Calculated properties

We ran PBEsol on Zr₂TaNbN₄ (space group P2₁/m) (2 + 2 superlattice) and found that its heat of formation is -1.61 eV atom⁻¹.
When PdRuCo₈ (space group P2/c) (2 + 2 superlattice) is calculated with optB86b-vdW (remark: doubtful: it includes the strain energy of another functional's geometry), the heat of formation is 0.12 eV atom⁻¹.
We ran vdW-DF2 on an atomically thin sheet of cobalt(II) bromide (two layers, parallel, Br over a deeper Br) and found that its CBM depth below vacuum is 5.86 eV.
When a sheet of VSSe is calculated with PBE+D3(BJ) (remark: doubtful), the DOS within ~0.2 eV of EF is 0.881 states/eV per atom.
We ran PBE on Cd₂BiCl (space group P-6m2) and found that its calculated VBM–CBM gap is 0.00 eV.
When MgZnTe₂ (space group P-4m2) is calculated with mBJ, the effective mass of electrons is 0.22 m_0.
We ran PBE+D3(BJ) on SnPtSSeTe₂ (space group P3m1) (1 + 1 superlattice) and found that its ρ_calc is 7.974 g/cm³, its ⟨dNN⟩ is 2.687 Å, its unit-cell parameter a is 3.946 Å, its c is 10.50 Å, its average distance between Pt and its 6 nearest neighbours is 2.621 Å and its average distance between Sn and its 6 nearest neighbours is 2.810 Å.
When Cu6GaSn (space group P-3m1) (2 + 2 superlattice) is calculated with SevenNet-0 (machine-learned potential), the heat of formation is -0.04 eV atom⁻¹.
When WC-type niobium nitride is calculated with PBE, the DOS within ~0.4 eV of EF is 0.131 states/eV per atom.
When ZrWSn₂Se₈ (space group C2/m) is calculated with PET-OMat-S (machine-learned potential), the G_Hill is 17.22 GPa, the VRH-averaged elastic modulus E is 43.03 GPa, the highest Γ-point phonon frequency of the simulation cell is 221.9 cm⁻¹, the Hill-averaged Poisson ratio is 0.249, the longitudinal sound velocity vl (polycrystalline) is 2.991 km/s and the S-wave velocity of the polycrystalline material is 1.729 km/s.
We ran HSE06 on an atomically thin sheet of indium monoselenide (two layers, turned 180°, Se over In) and found that its CBM depth below vacuum is 4.30 eV.
When WGeSi (space group Cmmm) is calculated with PBEsol, the heat of formation is -0.17 eV atom⁻¹.
When Mg₃SbAs (space group P2/c) (2 + 2 superlattice) is calculated with PET-MAD-S 1.6 (machine-learned potential), the G_Hill is 18.65 GPa, the VRH-averaged elastic modulus E is 49.68 GPa, the Hill-averaged Poisson ratio is 0.332, the longitudinal sound velocity vl (polycrystalline) is 4.423 km/s, the S-wave velocity of the polycrystalline material is 2.218 km/s and the Debye temperature derived from elastic moduli is 258.1 K.
We ran SCAN on NbVW2Ge4Si4 (space group Pmmm) (1 + 1 superlattice) and found that its DOS within ~0.4 eV of EF is 0.305 states/eV per atom.
We ran PET-OMAD-S (machine-learned potential) on BaAl₂Ga₂ (space group Cmm2) (2 + 2 superlattice) and found that its G_Hill is 26.66 GPa, its VRH-averaged elastic modulus E is 67.99 GPa, its Hill-averaged Poisson ratio is 0.275, its longitudinal sound velocity vl (polycrystalline) is 4.171 km/s, its S-wave velocity of the polycrystalline material is 2.324 km/s and its Debye temperature derived from elastic moduli is 273.9 K.
We ran PBEsol on Co₂Pd₂BiSbAs₂ (space group Pmm2) (1 + 1 superlattice) and found that its calculated VBM–CBM gap is 0.00 eV.
When an atomically thin sheet of molybdenum diselenide (two layers, turned 180°, Se over Se) is calculated with PBE+D2, the interlayer binding energy Eb of the two sheets is 0.227 J m⁻².
We ran PBEsol on CuAgIn2S4 (space group P-4m2) (1 + 1 superlattice) and found that its ρ_calc is 4.949 g/cm³, its ⟨dNN⟩ is 2.408 Å, its unit-cell parameter a is 3.945 Å, its c is 11.41 Å, its average distance between Cu and its 4 nearest neighbours is 2.291 Å and its average distance between Ag and its 4 nearest neighbours is 2.497 Å.
We ran r2SCAN on LiBiTiSnO₆ (space group R3) (2 + 2 superlattice) and found that its ρ_calc is 6.647 g/cm³, its ⟨dNN⟩ is 2.019 Å, its unit-cell parameter a is 5.471 Å, its c is 27.67 Å, its average distance between Ti and its 3 nearest neighbours is 1.894 Å and its average distance between Sn and its 3 nearest neighbours is 2.017 Å.
When an atomically thin sheet of tantalum disulfide (two layers, turned 180°, S over Ta) is calculated with PBE+D3(BJ), the workfunction is 5.96 eV.
We ran rev-vdW-DF2 on an atomically thin sheet of BiSbSe₃ (two layers, parallel, Se over a deeper Se) (remark: doubtful) and found that its CBM depth below vacuum is 5.24 eV.
When MgSn₂Br₆ (space group P-31m) is calculated with LDA (VWN), the calculated VBM–CBM gap is 1.51 eV.
When ScNbRuFe (space group P4mm) is calculated with PBEsol, the ρ_calc is 8.208 g/cm³, the ⟨dNN⟩ is 2.649 Å, the unit-cell parameter a is 3.092 Å, the c is 6.240 Å and the average distance between Nb and its 8 nearest neighbours is 2.636 Å.
When an atomically thin sheet of BiSbSe₂Te (two layers, parallel, Se over Bi) is calculated with LDA, the ionization potential (IP) is 5.40 eV.
Experimentally, PdSi (Pnma) has a formation enthalpy of -57.7 kJ/mol, or -0.299 eV/atom (298 K). When orthorhombic palladium monosilicide is calculated with PBEsol, the heat of formation is -0.63 eV atom⁻¹.
In experiments on Cu2ZnSnS4 (I-4), the formation enthalpy is -467.6 kJ/mol. When kesterite CZTS is calculated with MS2 (remark: doubtful: it includes the strain energy of another functional's geometry), the heat of formation is -0.43 eV atom⁻¹.
We ran PBE on InAlPSb (space group P3m1) and found that its mean atomic volume is 28.2 Å³ per atom.
We ran PBE on Fe₂CoRhN (space group P4/mmm) (2 + 2 superlattice) and found that its magnetization M is 1.42 μB/atom.
When CoNiGeSi (space group P2₁/m) (1 + 1 superlattice) is calculated with SCAN, the DOS within ~0.4 eV of EF is 0.372 states/eV per atom.
In experiments on Pt (Fm-3m), the plasma energy is 5.15 eV (Drude fit by eye to infrared optical constants). We ran RPBE on face-centered cubic platinum and found that its DOS within ~0.4 eV of EF is 1.556 states/eV per atom, its polarization-averaged intraband plasma energy is 8.449 eV and its mean ρ0 × λ over crystal directions is 3.611 10⁻¹⁶ Ω m².
We ran PBEsol on PdNiSiGe (space group Pm) (1 + 1 superlattice) and found that its heat of formation is -0.47 eV atom⁻¹.
We ran PBE on Zr3Hg (space group Pm-3n) and found that its calculated VBM–CBM gap is 0.00 eV.